Simulation summary

Within r²SCAN, rhombohedral ZrSi<sub>4</sub>C<sub>5</sub> (R3m) (remark: doubtful: it includes the strain energy of another functional's geometry) is found to have a formation enthalpy of -0.2 eV/atom.

Within LDA, monoclinic platinum diarsenide (C2/c) (constrained to the NiAs<sub>2</sub> lattice) (remark: without LO-TO splitting) is found to have a highest Γ-point phonon frequency of 364 1/cm.

Experiment gives unstrained W0.50Ta0.50Se2 (alloy, CdCl2 type, R-3m) a density of 8.999 g/cm³ (powder, X-ray density). Within rev-vdW-DF2, hexagonal WTaSe<sub>4</sub> (P-6m2) (biaxially strained by +3% in the (0001) plane) is found to have a lattice parameter a of 3.477 Å, a lattice constant c of 12.83 Å, a ρ<sub>calc</sub> of 8.413 g cm⁻³, a mean nearest-neighbour (NN) spacing of 2.598 Å, a smallest first-neighbour distance of selenium of 2.583 Å and a first-shell Se bond distance (max.) of 2.613 Å.

Within GGA-PBE, a 2D sheet of W<sub>2</sub>S<sub>3</sub>Se (remark: doubtful) is found to have an electron affinity χ of 3.4 eV.

Within r²SCAN, rhombohedral AlGaLu<sub>2</sub>O<sub>6</sub> (R3) is found to have a formation enthalpy of -3.2 eV/atom.

monoclinic PtCoPd<sub>2</sub>Ge<sub>4</sub> (Pm) was studied in GGA-PBEsol, where its ρ<sub>calc</sub> equals 10.42 g cm⁻³, its mean nearest-neighbour (NN) spacing equals 2.419 Å, its lattice parameter a equals 5.607 Å, its unit-cell parameter b equals 3.522 Å, its lattice constant c equals 6.109 Å and its β (conventional cell) equals 90.16 deg.

Experimentally, Sn3N4 (Fd-3m) has a density of 7.42 g/cm³ (γ, spinel) and a = 9.037 Å (powder, neutron diffraction). Within r²SCAN, γ-tin nitride is found to have a ρ<sub>calc</sub> of 7.396 g cm⁻³, a mean nearest-neighbour (NN) spacing of 2.123 Å, a lattice parameter a of 9.046 Å and a shortest interatomic distance involving Sn of 2.099 Å.

antifluorite magnesium plumbide (+3% uniaxial strain parallel to [001]) was studied in PW91, where its average DOS within approximately ±0.2 eV of the Fermi level equals 0.109 states/eV per atom, its energy difference ΔE with respect to the unstrained lattice equals 3.484 meV atom⁻¹ and its longitudinal stress in uniaxial tension (+) or compression (−) equals 1.187 GPa.